Computed values

At the rSCAN level, an atomically thin sheet of GeC (germanium carbide) (P$\bar{6}$m2, No. 187) (3 layers) shows a computed band gap of 1.7 eV. At the PBEsol level, Cd3 Mg1 S2 Se2 (Cm, No. 8) shows a computed band gap of 0.9 eV. According to PBEsol, the (11-20) surface of CdZnS2 (R3m) (5.9 Å film) has a computed band gap of 2.0 eV. At the PBE0@PBE level, the zinc-blende gallium nitride (110) surface (F$\bar{4}$3m, No. 216) (8.0 Å film) shows a computed band gap of 3.5 eV. When bulk GaN (sphalerite, F-43m) is measured, the band gap is 3.27 eV. According to HSE06@PBE, Al2 Ga1 Lu1 O6 (Cm, No. 8) has a computed band gap of 5.0 eV. According to PBEsol, the (001) surface of alpha-Sn (Fd-3m) (13.1 Å film, hydrogen-capped) has a computed band gap of 0.3 eV. Experiment gives bulk Sn (Fd-3m) a band gap of 0 eV (at an unstated temperature). At the LDA level, a (001) film of MgO (about 8 Å thick, with S for the outermost O) shows a computed band gap of 0.4 eV. According to HSE06@PBE, the α-aluminum oxide (0001) surface (R$\bar{3}$c, No. 167) (8.8 Å film) has a computed band gap of 6.4 eV. In the lab, bulk Al2O3 (α, R-3c) shows a band gap of 8.8 eV (direct). At the PBE level, the Nb1 W1 (010) surface (Cmmm, No. 65) (6.8 Å film) shows a computed band gap of 0.0 eV. According to PBE, the Hf1 Ti2 (110) surface (C2/m, No. 12) (11.5 Å film) has a computed band gap of 0.0 eV. According to PBEsol, the Mg1 N2 Re1 (11$\bar{2}$0) surface (P6$_3$/mmc, No. 194) (7.2 Å film) has a computed band gap of 0.0 eV. According to PBEsol, Al1 Ga2 In1 O6 (R3, No. 146) has a computed band gap of 2.6 eV. According to LDA, an atomically thin sheet of CdCl2-type magnesium chloride (3 layers) has a computed band gap of 5.5 eV. When bulk MgCl2 (R-3m) is measured, the band gap is 9.2 eV. According to PBE, an atomically thin sheet of WTe$_2$ (tungsten ditelluride) (R3m, No. 160) (4 layers) has a computed band gap of 0.8 eV. In the lab, WTe2 (Pmn21) shows a band gap of 0.07 eV (nanostructure, 1 layer, micro-focus laser ARPES at 30-40 K). According to PBE, C3 Nb2 Ti1 (Immm, No. 71) has a computed band gap of 0.0 eV. At the LDA level, P2 Se3 Y4 (P$\bar{4}$3m, No. 215) shows a computed band gap of 0.2 eV. According to LDA, the In1 Na1 Se2 (11$\bar{2}$0) surface (R$\bar{3}$m, No. 166) (7.9 Å film) has a computed band gap of 1.7 eV. According to HSE06, chalcopyrite copper aluminum diselenide has a computed band gap of 2.1 eV. Experimentally, it has a band gap of 2.67 eV (295 K). At the WC level, H4 K1 Na1 Pd1 (I$\bar{4}$m2, No. 119) shows a computed band gap of 2.3 eV. According to HSE06@PBE, an atomically thin sheet of Bi1 Nb1 O6 Sn2 (R3, No. 146) (2 layers) has a computed band gap of 2.8 eV. At the PBEsol+D3 level, CaC2-I (I4/mmm) shows a computed band gap of 1.2 eV. According to LDA, a (110) slab of C (carbon) (Fd$\bar{3}$m, No. 227) (18.9 Å film, hydrogen-capped) has a computed band gap of 2.0 eV. Experiment gives bulk C (diamond, Fd-3m) a band gap of 5.5 eV (300 K). At the PBE level, the (11-20) surface of MgZnO2 (P3m1) (4.9 Å film) shows a computed band gap of 2.4 eV. As measured, Mg0.5Zn0.5O (alloy) has a band gap of 4.5 eV (film, metastable solid solution). At the HSE06@PBE level, the (11-20) surface of CuPt-ordered Ga2PAs (R3m) (6.0 Å film) shows a computed band gap of 1.0 eV. Experimentally, bulk GaP0.5As0.5 (alloy, F-43m) has a band gap of 2.05 eV. According to HSE06@PBE, Mo1 S1 Te1 (P6$_3$mc, No. 186) has a computed band gap of 0.7 eV. According to PBE, the (001) surface of YNbO4 (P2/c) (13.1 Å film) has a computed band gap of 3.3 eV. Measurements on bulk YNbO4 (C2/c) find an optical gap of 4.3 eV (luminescence excitation spectrum). According to PBEsol, the As1 P1 Ti1 W1 (010) surface (Imm2, No. 44) (9.9 Å film) has a computed band gap of 0.0 eV. According to HSE06@PBE, Ag2 Ga1 In1 Te4 (I$\bar{4}$, No. 82) has a computed band gap of 1.0 eV. Measurements on AgGa0.5In0.5Te2 (alloy, I-42d) find a band gap of 1.14 eV (film, optical absorption). At the HSE06 level, the Br1 Cl2 Na3 (11$\bar{2}$0) surface (P$\bar{6}$m2, No. 187) (6.0 Å film) shows a computed band gap of 5.1 eV. According to TPSS, Ba1 O6 Sn1 Sr1 Ti1 (Pmmm, No. 47) has a computed band gap of 2.9 eV. According to LDA (VWN), the C1 N1 Nb2 (10$\bar{1}$0) surface (P$\bar{3}$m1, No. 164) (10.4 Å film) has a computed band gap of 0.0 eV. According to LDA (VWN), an atomically thin sheet of rhombohedral molybdenum disulphide (2 layers) has a computed band gap of 1.1 eV.